First-principles data

The (001) face of CdCl2 (cadmium chloride) in Pnnm (3.9 Å film) was studied in PBEsol, where its EA equals 4.4 eV.

Within PBE+D3(BJ), neutral interstitial O (O_i) in ordered MoS1.5Se0.5 in P3m1 (24-atom cell) is found to have a calculated maximum bandgap in the neighbourhood of the Fermi energy of 0.354 eV and a calculated energy separation between the highest filled and lowest empty states of 0.354 eV. Experiment gives MoS1.5Se0.5 (alloy, P63/mmc) an optical gap of 1.79 eV (1 layer, photoluminescence).

A sheet of WS2 was studied in HSE06, where its EA equals 3.5 eV.

Al4 Cu1 in Immm was studied in r²SCAN, where its density of states N(E) averaged over approximately E_F ± 0.2 eV equals 0.383 states/eV per atom.

Ta at the W position (Ta_W) in ordered W0.5Mo0.5Se1.5Te0.5 in P3m1 (1 in 4) was studied in HSE06 (remark: doubtful), where its total spin magnetic moment of the cell equals 0.500 Bohr magnetons and its maximum local spin moment equals 0.087 Bohr magnetons.

Within r²SCAN, a neutral Cd vacancy in cubic perovskite CsCdF3 in Pm-3m (40-atom cell) (remark: doubtful) is found to have a calculated maximum bandgap in the neighbourhood of the Fermi energy of 4.282 eV.

Within r2SCAN+D3(BJ), SnGeSSe3 in Cm is found to have an electron effective mass of 0.32 m_e.

Within r²SCAN, the (10-10) surface of Cs2MgCdBr6 in P-3m1 (13.1 Å film) is found to have a specific surface energy of 0.1 J/m2.

Within HSE06@PBE, the (010) face of Hf1 Mo1 O5 in Cm (7.7 Å film) is found to have an ionization potential of 8.2 eV.

The (11-20) surface of InAlN2 in R3m (5.0 Å film) was studied in PBE, where its EA equals 4.4 eV.

The (10-10) face of wurtzite gallium nitride (8.3 Å film) was studied in PBE, where its ionization potential equals 5.8 eV. Measurements on GaN (P63mc) find an ionisation energy of 7.5 eV (p-type; sum of electron affinity and band gap).

Within revPBE, the (100) face of Co1 Ir1 Si2 in P21 (9.1 Å film) is found to have a vacuum work function of 4.7 eV.